DFT results

When La3S4 (I-43d) is measured, the volume is 23.76 Å³/atom (diffraction).
Q: What does DFT (r2SCAN) give for La₃S₄ (Cmmm)?
A: The volume per atom is 29 Å3/atom.